First-principles data

r2SCAN run on Al₇P₄Sb₃ (R3), -3% (112̄0) biaxial strain finished: average volume per atom = 23.0 Å³ per atom
r2SCAN run on Ca3CoO (Pm-3m) (remark: doubtful) finished: Voigt–Reuss–Hill shear modulus = 31.80 GPa, VRH-averaged elastic modulus E = 79.04 GPa, second-order elastic constant C11 = 84.76 GPa, νH = 0.243, longitudinal acoustic velocity (polycrystalline average) = 5.585 km/s, polycrystalline transverse sound velocity = 3.256 km/s
PBEsol+D3(BJ) run on CsCuBr2 (P4/nmm) (remark: without LO-TO splitting) finished: ω_max(Γ) = 204 1/cm
r2SCAN run on Rh₈CuNi (P4/mmm), at 16 GPa finished: relative volume variation = -5.271 %
r²SCAN+D3(BJ) run on C₂H₁₂F₆N₆Ti (C2/m), +2.4% (001) biaxial strain (remark: doubtful) finished: hole effective mass (harmonic mean over directions) = 2.325 mₑ
evGW0@r²SCAN run on Ca₅Bi₂O₂ (P4/mmm), +3.6% (001) biaxial strain finished: calculated Eg (direct) = 2.398 eV, median photon energy hν for optical transitions = 5.311 eV
HSE06 run on CdSnAs₂ (Amm2) finished: calculated bandgap = 0.00 eV; vs experiment: CdSnAs2 (I-42d): band gap 0.26 eV
PBEsol+SOC run on Ca₂CrO₄ (I4/mmm), sheared by +4.5% between the [110] and [001] axes finished: magnetic moment = 0.27 μ_B/atom